CdMgGe2P4 in Pc / hybrid DFT (HSE06) / mean atomic volume: 22 A^3/atom
Cu4BaN2 in P-1 / DFT (r2SCAN) / mean atomic volume: 15 A^3/atom
AlFeSi in Fdd2 / DFT (r2SCAN) / mean atomic volume: 12 A^3/atom
PdBiLaS5 in P21 / r²SCAN+rVV10 / mean atomic volume: 22 A^3/atom
ZrSeF2 in I4/mmm / r²SCAN+rVV10 / mean atomic volume: 17 A^3/atom
V2PdZnO6 in Cm / r²SCAN+U / mean atomic volume: 12 A^3/atom
NiCs2O3 in Cmcm / DFT (r2SCAN) / mean atomic volume: 22 A^3/atom
CuAcO3 in Pm-3m / DFT (r2SCAN) / mean atomic volume: 12 A^3/atom
Al2ZnSe4 in P-42m / DFT (r2SCAN) / mean atomic volume: 25 A^3/atom [experiment: Al2ZnSe4 (I-4): volume = 23.58 Å³/atom (diffraction)]
FeSi3O8 in P2 / r²SCAN+U / mean atomic volume: 16 A^3/atom
Si3O6I in R-3m / DFT (r2SCAN) / mean atomic volume: 17 A^3/atom
MoSr2OS3 in P1 / DFT (r2SCAN) / mean atomic volume: 22 A^3/atom
Cu3NiO6 in P21/m / r²SCAN+U / mean atomic volume: 10 A^3/atom
NbO2F in C2/c / DFT (r2SCAN) / mean atomic volume: 14 A^3/atom
RhLaB in C2/m / DFT (r2SCAN) / mean atomic volume: 19 A^3/atom
InRb7Ge8Te12 in R3, no spin / r²SCAN+rVV10 / mean atomic volume: 36 A^3/atom